DFT results

formula  space group  case  functional  remark  result  measured
ordered Mg0.5Cd0.5S  P-4m2  -  evGW0@r2SCAN  -  computed maximum gap around the Fermi energy 3.559 eV; computed highest occupied to lowest unoccupied eigenvalue gap 3.559 eV  -
PtAuAgZn  P4mm  Ni incorporated on the Pt sublattice, substituted fraction x = 1/8  DFT-r2SCAN  -  electronic DOS in a window of about ±0.4 eV centered on the Fermi energy 0.288 states/eV per atom  -
(100) LaScPt2Zn surface  I-4m2  film thickness 6.1 Å  DFT-PBEsol  -  electronic DOS in a window of about ±0.2 eV centered on the Fermi energy 0.643 states/eV per atom  -
Co3Ag2Al  C2/m  -  SevenNet-0 (machine-learned potential)  -  bulk modulus 144 GPa  -
Ga7Al3  C2/m  (110) surface, 15.3 Å film  SOGGA  -  electronic DOS in a window of about ±0.2 eV centered on the Fermi energy 0.406 states/eV per atom  -
SrLaSi3  Cmcm  neutral Si interstitial, 30-atom cell, from the pure elements  PET-OMAD-S (machine-learned potential)  -  defect formation energy 2.2 eV  -
In2Ga4PAs5  Cm  neutral missing As atom (site 2 of 5), 36-atom supercell, referenced to the pure elements  r2SCAN+D3(BJ)-ATM  -  defect formation energy 3.7 eV  -
CdZnTe2  I-42d  -  PET-OMat-S (machine-learned potential)  -  bulk modulus 38 GPa  -
MgY2HfO6  R3  Se incorporated on the O sublattice (site 1 of 2), substituted fraction x = 1/24  DFT-PBEsol  doubtful: two programs disagree under PBEsol  substitutional energy 5.3 eV  -
BaScCuSe3  P21/m  -  PET-OMat-S+D3(BJ) (machine-learned potential)  -  bulk modulus 52 GPa  -
wurtzite-derived Mg2PN3  -  Re incorporated on the Mg sublattice, substituted fraction x = 1/16  r2SCAN+D3(BJ)-ATM  doubtful: differences from other cells or methods may come from unequal k-meshes, smearings or other settings  highest spin moment of any atom 1.487 μB  -
In3Al2AsSb4  I-4m2  -  PET-MAD-S 1.6 (machine-learned potential)  without LO-TO splitting  ω_max(Γ) 327 cm-1  -
BaTaNO2  Imma  -  DFT-HSE06  -  computed energy gap 1.3 eV  BaTaNO2 (perovskite, Pm-3m): optical gap 1.9 eV (powder, from absorption onset wavelength, diffuse reflectance)
MgZnSiO4  Cm  neutral missing Si atom (site 2 of 2), cell size N_atoms = 28  DFT-r2SCAN  doubtful  highest spin moment of any atom 1.345 μB  -
Rb2NiH4  I4/mmm  (100) surface, 14.6 Å film  DFT-HSE06  -  computed smallest valence-to-conduction band gap at the same k-point 2.843 eV  -
(010) Ca2N2S surface  C2/c  film thickness 5.8 Å  DFT-r2SCAN  -  specific surface energy 0.7 J m⁻²  -
CaRhAl11  P-1  -  DFT-PBEsol  -  electronic DOS in a window of about ±0.4 eV centered on the Fermi energy 0.375 states/eV per atom  -
HfZr2TaSe8  C2/m  Sb incorporated on the Se sublattice (site 4 of 4), substituted fraction x = 1/16  rev-vdW-DF2  doubtful: it includes the strain energy of another functional's geometry  substitutional energy 2.2 eV  -
Mn2CoS5O  Cm  -  rVV10  -  average volume per atom 17 Å³/atom  -
(010) wolframite NiWO4 surface  -  film thickness 5.6 Å  r2SCAN+rVV10  not the ground state  highest spin moment of any atom 1.677 μB  -
(100) NbPd4 surface  I4/m  film thickness 6.2 Å  vdW-DF3-opt2  -  electronic DOS in a window of about ±0.2 eV centered on the Fermi energy 0.942 states/eV per atom  -
La2NiTiO6  R-3  -  N12-SX  not the ground state  computed maximum gap around the Fermi energy 3.825 eV; computed highest occupied to lowest unoccupied eigenvalue gap 3.825 eV; highest spin moment of any atom 1.678 μB  La2NiTiO6 (P21/c): ordered moment 2.05 μB (for Ni, 1.5 K, neutron powder diffraction)
ordered HgSe0.125Te0.875  P-42m  Sb incorporated on the Te sublattice (site 2 of 4), substituted fraction x = 1/14  r2SCAN+SOC  doubtful: it includes the strain energy of another functional's geometry  substitutional energy 0.7 eV  -
RbCaSb  -  film, in (100) orientation,, thickness ~11 Å, Sr replacing the outermost Ca atoms  vdW-DF3-opt2  -  EA 2.5 eV  -